Simulation summary

Ga2SrZn2 (P4/nmm, tetragonal) by DFT-PBE => computed band gap 0.00 eV
BiClO2Pb (Cmcm, orthorhombic) by PBE0@PBE => computed band gap 3.57 eV [observed: optical gap 2.45 eV (at an unstated temperature, by diffuse reflectance, on a powder)]
ZrTiSn2Se8, sheet by hybrid DFT (HSE06) => computed band gap 1.03 eV
B1 BaO, P = 1 GPa by GW (G₀W₀@PBE) => computed band gap 3.25 eV [observed: BaO (Fm-3m) at ambient pressure: band gap 4.2 eV (single crystal)]
SnCSi14 (P-42m) by hybrid DFT (HSE06) => computed band gap 0.67 eV
Ba2FeNbO6 (P4/mmm), +0.75% biaxial strain in the (001) plane by DFT-PBEsol => computed band gap 0.00 eV
WMoS4, sheet, +1.5% uniaxial strain in its plane, at right angles to a shortest lattice vector, other dimensions held by DFT-PBE => computed band gap 1.73 eV
AlAs2In2Sb (P3m1, trigonal), P = 4 GPa by DFT-PBEsol => computed band gap 0.00 eV
HfO6Sr2Zr (Fm-3m, cubic) by GW (G₀W₀@PBE) => computed band gap 5.07 eV
CInTa2 (P6_3/mmc, hexagonal) by revPBE => computed band gap 0.00 eV
B3InN4 (Imm2, orthorhombic) by rVV10 (remark: doubtful: the gap is so narrow that the bands may be crossed or inverted) => computed band gap 0.12 eV
KO (P-62m, hexagonal) by PBEsol+D3 => computed band gap 2.24 eV
InN (F-43m, cubic) by hybrid DFT (HSE06) => computed band gap 0.38 eV [observed: band gap 0.61 eV (zincblende, direct)]
GeO6SiW (P2, monoclinic) by DFT-PBEsol => computed band gap 0.37 eV
Cr3MnTe4 (P2/m, monoclinic) by DFT (r2SCAN) => computed band gap 0.00 eV
Cs2ClBr (P4/mmm), +3% biaxial strain in the (001) plane, other dimensions held by DFT (r2SCAN) => computed band gap 5.08 eV
S4TaW (P-6m2, hexagonal), (0001)-plane biaxial strain: +3%, cell clamped out of plane by r2SCAN+rVV10 => computed band gap 0.00 eV
AlGa6Sb7 (Imm2, orthorhombic), +1% (001) biaxial strain by DFT (LDA) => computed band gap 0.00 eV
GaAlN2 (P3m1) by DFT (LDA) => computed band gap 2.60 eV
cubic perovskite BaO3Ti, -0.8% (001) biaxial strain by DFT (r2SCAN) => computed band gap 2.17 eV [observed: unstrained BaO3Ti (Pm-3m): band gap 3.41 eV (thermal gap from high-temperature equilibrium conductivity (above 600 C), conductivity minimum vs PO2)]
Zr2O3Te (Pmm2) by r2SCAN+rVV10 => computed band gap 0.59 eV
O6PbSnTi2 (Fm-3m, cubic) by DFT (LDA) => computed band gap 1.22 eV
AlAs4Ga6P3 (R3m, rhombohedral), +2% (0001) biaxial strain by RPBE => computed band gap 0.91 eV
ClRe3S4 (P-1, triclinic), +3% (001) biaxial strain by PBE0@PBE => computed band gap 2.74 eV